We ran DFT (r2SCAN) on Sn_In (site 2 of 3) in a sheet of ordered Al0.25In0.75Se (sublattice concentration 1/9) (remark: doubtful) and found that its ionisation energy is 4.88 eV.
We ran DFT-LDA on the (11-20) face of ordered Mg0.5Cd0.5Te [P3m1, no. 156] (4.6 Å slab) and found that its ionisation energy is 5.93 eV.
When the (110) surface of rock-salt PbSe [Fm-3m] (11.0 Å film) is calculated with hybrid DFT (HSE06), the ionisation energy is 4.80 eV.
We ran DFT (PBE) on a two-dimensional crystal of PtSeTe [P3m1, no. 156] (1L) (remark: doubtful) and found that its ionisation energy is 5.54 eV.
We ran DFT (PBEsol) on the (010) surface of Ga2Al3P2As3 [Cm] (5.9 Å film) and found that its ionisation energy is 5.38 eV.
When the (001) surface of LiF [Fm-3m] (9.8 Å film) is calculated with DFT (PBE), the ionisation energy is 7.65 eV. In experiments on LiF (Fm-3m), the ionisation energy is 12 eV (photoemission threshold, Eg + Ea).
We ran DFT (PBE) on a thin film exposing the (001) face of rubidium borohydride (film thickness ~10 Å, plane indexed on the ordered lattice, F replacing the outermost H atoms) and found that its ionisation energy is 6.35 eV.
When a two-dimensional crystal of Mg2ZnCl6 (magnesium zinc chloride) is calculated with HSE06@PBE, the ionisation energy is 9.04 eV.
We ran DFT (PBEsol) on the (11-20) surface of Ga2NP [R3m] (5.3 Å film) and found that its ionisation energy is 5.22 eV.
When a thin film exposing the (11-20) face of yttrium orthoaluminate (~11 Å thick, outermost O replaced by Se) is calculated with HSE06@PBE, the ionisation energy is 7.64 eV.
We ran HSE06@PBE on a two-dimensional crystal of Ga3Se2S [Cm, no. 8] (1L) (remark: doubtful) and found that its ionisation energy is 6.54 eV.
We ran DFT (r2SCAN) on the (010) face of ordered Ga0.2Al0.8Sb [Imm2, no. 44] (10.9 Å slab) and found that its ionisation energy is 4.98 eV.
When the (111) face of cuprite (copper(I) oxide) (4.9 Å slab) is calculated with DFT (PBEsol), the ionisation energy is 5.25 eV. When the (111) surface of Cu2O (Pn-3m) is measured, the ionisation energy is 5.62 eV (cuprite, simple cubic, (111) face, 300 K, photoemission with 6 eV laser light).
We ran r2SCAN+rVV10 on a (0001) film of SiO2 (about 13 Å thick) and found that its ionisation energy is 8.73 eV.
We ran DFT (PBEsol) on the (110) face of TiSnS4 (titanium tin sulfide) [Imma, no. 74] (10.0 Å slab) and found that its ionisation energy is 6.21 eV.
When a (001) film of ScN (about 11 Å thick, with Al for the outermost Sc) is calculated with DFT (PBEsol), the ionisation energy is 5.37 eV.